Computed values

compound  space group  system  theory  remark  result  measured
LiFe2ZnAs2  No. 99  indium substitutional on lithium, 1 in every 4 substituted  r²SCAN  -  average DOS within approximately ±0.4 eV of the Fermi level 0.557 states/eV per atom  -
wurtzite aluminium nitride (10-10) surface  -  8.1 Å thick film  PBE+D3(BJ)  doubtful: it includes the strain energy of another functional's geometry  surface energy γ 2.57 J/m²  -
2H-SnS2  P-3m1  sheet, 4 layers  PBEsol+D3(BJ)  -  ionization potential (IP) 6.50 eV  SnS2 (P-3m1): ionisation energy = 6.44 eV (single crystal, 300 K, slight surface contamination, possible band bending, XPS)
rock-salt TiN  Fm-3m  -  PBEsol  -  V/N 9.3 Å³/atom  volume = 9.51 Å³/atom (diffraction)
TiMoN (100) surface  No. 119  4.2 Å thick film  r²SCAN  -  E_vac − E_F 3.69 eV  -
La3Pb7  Cmmm  (010) surface, 13.0 Å film  PBEsol  doubtful  average DOS within approximately ±0.2 eV of the Fermi level 0.543 states/eV per atom  -
Ba2Bi2O2Se3  C2/m  (010) surface, 8.3 Å film  PBE  -  ionization potential (IP) 4.21 eV  -
C  Fd-3m  -  r²SCAN  -  calculated lowest direct band-gap energy E_dir 5.845 eV  smallest direct gap = 7.3 eV (ultraviolet reflectance with Kramers-Kronig analysis)
C15 Laves phase BaRh2  -  strontium substitutional on barium, 1 in every 8 substituted  PBEsol  -  average DOS within approximately ±0.4 eV of the Fermi level 1.276 states/eV per atom  -
Ti2GeSiO8  C2  neutral O vacancy (site 1 of 4), 24-atom cell, from the pure elements  PBEsol  -  formation energy E_f 3.68 eV  -
GdC2  I4/mmm  (110) surface, 10.4 Å film  PBEsol  not the ground state  nearest-neighbor distance averaged over all atoms 1.688 Å; separation of the film's two opposite outermost atomic planes 7.902 Å; minimum atomic pair distance r_min 1.291 Å  -
FeB-type titanium monosilicide (001) surface  -  5.0 Å thick film  PBE  -  average DOS within approximately ±0.2 eV of the Fermi level 1.212 states/eV per atom  -
Ba2Si (dibarium silicide)  No. 225  (111) facet, 9.3 Å thick film  r²SCAN  -  surface energy γ 0.34 J/m²  -
In (indium metal)  No. 194  (0001) facet, 13.6 Å thick film  PBEsol  doubtful  minimum atomic pair distance r_min 3.271 Å  -
Ge3Si2C  No. 8  neutral silicon vacancy defect (next to 2 C), supercell of 36 atoms  PBEsol  -  average DOS within approximately ±0.4 eV of the Fermi level 0.209 states/eV per atom  -
InGaN2 (110) surface  No. 122  6.8 Å thick film  LDA  -  ionization potential (IP) 5.74 eV  -
orthorhombic platinum monosilicide  -  gallium substitutional on silicon, Ga doping level: 6.25%  optB88-vdW  -  average DOS within approximately ±0.4 eV of the Fermi level 0.225 states/eV per atom  -
C54 titanium disilicide (001) surface  No. 70  4.3 Å thick film  revPBE  -  E_vac − E_F 3.82 eV  TiSi2 (Fddd): work function = 4 eV
luzonite AlGa3As4  No. 215  -  PBEsol+D3(BJ)  -  V/N 22.6 Å³/atom  -
GeSiO4 (010) surface  No. 65  12.3 Å thick film  PBEsol  -  ionization potential (IP) 7.81 eV  -
Ti2NbVGe8  No. 21  -  rev-vdW-DF2  -  average DOS within approximately ±0.4 eV of the Fermi level 0.433 states/eV per atom  -
Na2PtH6 (110) surface  No. 225  7.7 Å thick film  r²SCAN  -  separation of the film's two opposite outermost atomic planes 7.401 Å; minimum atomic pair distance r_min 1.627 Å  -
Li2TaNbO6  No. 146  -  PET-OMat-S+D3(BJ) (machine-learned potential)  -  max. Γ phonon freq. (computed cell) 880.8 cm⁻¹; energy of mixing ΔE_mix (reference states: LiTaO3 and LiNbO3, both in space group R3c) 2.648 meV atom⁻¹  -
FeCoNi  I4mm  -  LDA  doubtful: it includes the strain energy of another functional's geometry  formation energy 0.03 eV atom⁻¹  -
K4Br3Cl  No. 229  -  PBEsol  -  electron effective mass m* 0.34 m0  -
Ni2GeSi (010) surface  No. 26  11.2 Å thick film  PBEsol  -  surface energy γ 2.23 J/m²  -
Al2PSb (11-20) surface  No. 160  14.4 Å thick film  r2SCAN+D3(BJ)  -  conduction band minimum below the vacuum level 4.37 eV  -
rocksalt sodium fluoride (001) surface  -  4.7 Å thick film  HSE06@PBE  -  conduction band minimum below the vacuum level 1.06 eV  -
Hf4Ni4PbSi3  No. 215  neutral antisite nickel on the hafnium sublattice (site 2 of 2), vs. pure elements, 24 atoms/cell  PBE  doubtful: it includes the strain energy of another functional's geometry  formation energy E_f 3.62 eV  -
Al4Se3S  No. 156  cadmium substitutional on aluminum (site 2 of 4), 1 in every 16 substituted  r2SCAN+D3(BJ)-ATM  doubtful: the moment doesn't fit the electron count, so bands are partly filled on this k-mesh  net spin magnetic moment per cell 0.778 μ_B; largest on-site spin moment 0.038 μ_B  -
Rh2O3 (dirhodium trioxide)  No. 167  (0001) facet, 18.7 Å thick film  r2SCAN+D3(BJ)  -  ionization potential (IP) 5.09 eV  -
Cd2Zn2SSe3  Pm  neutral S-on-Se antisite (site 3 of 3), 32-atom cell, from the pure elements  r²SCAN  -  formation energy E_f -0.06 eV  -